First-principles data

In the lab, undoped PbO (litharge (α, tetragonal), P4/nmm) shows a band gap of 1.9 eV. Calculations on the Vac(Pb)× defect in alpha-plumbous oxide (32-atom supercell at -1.5% (001) epitaxial strain) with DFT (PBEsol) yield a calculated largest Eg near the Fermi energy of 1.393 eV and a calculated energy gap between occupied and unoccupied states of 0.000 eV.
With PBE0@PBE, we obtain for the Ta(Nb)× defect (site 2 of 2) in BiNb2TaO10 [Amm2] (calculated in a cell of 28 atoms) a calculated largest Eg near the Fermi energy of 3.491 eV and a calculated energy gap between occupied and unoccupied states of 3.491 eV.
Calculations on the Ni(Au) defect in AuLaO2 [R-3m] (25% Ni doping) with PBE+U (remark: doubtful) yield a calculated largest Eg near the Fermi energy of 1.076 eV.
With DFT (PBEsol), we obtain for the Ge(P) defect (site 1 of 2) in Ga3PAs2 [P3m1] (1 in every 6 substituted) a calculated largest Eg near the Fermi energy of 0.617 eV and a calculated energy gap between occupied and unoccupied states of 0.000 eV.
Calculations on ordered CuIn0.5Al0.5O2 [P-3m1] with DFT (PBEsol) yield a calculated largest Eg near the Fermi energy of 0.713 eV and a calculated energy gap between occupied and unoccupied states of 0.713 eV.
Calculations on the Li(i)× defect in ordered AlTe0.5Se0.5 [R3m] (calculated in a cell of 28 atoms) with PBE+D3(BJ) (remark: doubtful: the moment doesn't fit the electron count, so bands are partly filled on this k-mesh) yield a calculated largest Eg near the Fermi energy of 0.898 eV and a calculated energy gap between occupied and unoccupied states of 0.000 eV.
When undoped Ba2CaWO6 (I4/m) is measured, the optical gap is 3.6 eV (at room temperature, from the onset of optical absorption). Calculations on the Ba(Ca)× defect in Ba2CaWO6 (barium calcium tungsten oxide) [I4/m] (calculated in a cell of 40 atoms) with HSE06@PBE yield a calculated largest Eg near the Fermi energy of 4.622 eV and a calculated energy gap between occupied and unoccupied states of 4.622 eV.
Experimentally, undoped KCl (Fm-3m) has a band gap of 8.7 eV. With BLYP, we obtain for the Se(Cl) defect in rock-salt muriate of potash [Fm-3m] (1 in every 16 substituted) a calculated largest Eg near the Fermi energy of 3.638 eV and a calculated energy gap between occupied and unoccupied states of 0.000 eV.
With HSE06@PBE, we obtain for ordered SnS0.5Se1.5 [P3m1] a calculated largest Eg near the Fermi energy of 1.215 eV and a calculated energy gap between occupied and unoccupied states of 1.215 eV.
Calculations on the Zn(In) defect in ordered In0.5Ga1.5S3 [R3] (1 in every 4 substituted) with DFT (PBE) yield a calculated largest Eg near the Fermi energy of 0.343 eV and a calculated energy gap between occupied and unoccupied states of 0.000 eV.
With RPBE, we obtain for the Vac(O)× defect (next to 2 Si) in GeSiN2O [Cm] (calculated in a cell of 30 atoms) a calculated largest Eg near the Fermi energy of 3.542 eV and a calculated energy gap between occupied and unoccupied states of 3.542 eV.
With DFT (r2SCAN), we obtain for the Ge(Sb) defect (site 1 of 4) in ordered Ga0.75Al0.25Sb [P3m1] (1 in every 16 substituted) a calculated largest Eg near the Fermi energy of 0.421 eV and a calculated energy gap between occupied and unoccupied states of 0.000 eV.
Calculations on the Fe(Mo) defect (site 2 of 3) in ordered W0.25Mo0.75Se2 [Pmm2] (1 in every 6 substituted) with PBE0 yield a calculated largest Eg near the Fermi energy of 1.078 eV, a calculated energy gap between occupied and unoccupied states of 1.078 eV, a total spin magnetic moment of the cell of 2 μB and a largest local magnetic moment (spin contribution) of 3.057 μB.
With DFT (r2SCAN), we obtain for Sn3ZrO8 [Immm] a calculated largest Eg near the Fermi energy of 2.485 eV and a calculated energy gap between occupied and unoccupied states of 2.485 eV.
In the lab, Cd0.25Zn0.75S (alloy, P63mc) shows a band gap of 3.2 eV (film, optical absorption). With WC, we obtain for ordered Cd0.25Zn0.75S [P3m1] a calculated largest Eg near the Fermi energy of 1.556 eV and a calculated energy gap between occupied and unoccupied states of 1.556 eV.
With LDA (VWN), we obtain for ZnMg5O6 [C2/m] a calculated largest Eg near the Fermi energy of 3.566 eV and a calculated energy gap between occupied and unoccupied states of 3.566 eV.